How well do first-principles methods describe orthorhombic GdAlO3?

### Volume
| source | value | notes |
|---|---|---|
| r²SCAN | 10.37 Å³/atom | calculated |
| r2SCAN, at 300 K with vibrations | 10.48 Å³/atom | calculated |
| PBE0 | 10.35 Å³/atom | calculated |
| PBE | 10.65 Å³/atom | calculated |
| BEEF-vdW | 10.74 Å³/atom | calculated |
| vdW-DF2 | 11.13 Å³/atom | calculated |
| r2SCANh | 10.31 Å³/atom | calculated |
| optB86b-vdW | 10.45 Å³/atom | calculated |
| LDA | 10 Å³/atom | calculated |
| PBEsol | 10.31 Å³/atom | calculated |
| BLYP | 10.95 Å³/atom | calculated |
| SevenNet-l3i5 (machine-learned potential) | 10.65 Å³/atom | calculated |
| B3LYP | 10.62 Å³/atom | calculated |
| HSEsol | 10.13 Å³/atom | calculated |
| experiment | 10.38 Å³/atom | 295 K, diffraction |

### Band gap
| source | value | notes |
|---|---|---|
| revPBE+D3 | 3.43 eV | calculated |
| PBE | 3.38 eV | calculated |
| r²SCAN | 4.82 eV | calculated |
| HSE06 | 6.83 eV | calculated |
| LDA | 3.43 eV | calculated |
| PBE0 | 7.67 eV | calculated |
| optB86b-vdW | 3.32 eV | calculated |
| BEEF-vdW | 3.08 eV | calculated |
| revPBE | 3.33 eV | calculated |
| r2SCAN+D4 | 4.84 eV | calculated |
| RPBE | 3.31 eV | calculated |
| HSEsol | 6.87 eV | calculated |
| PBEsol | 3.39 eV | calculated |
| AM05 | 3.36 eV | calculated |
| experiment | 7.08 eV | optical gap, host exciton energy |

### Néel temperature
| source | value | notes |
|---|---|---|
| r²SCAN | 6.9 K | calculated |
| experiment | 4 K | perovskite type |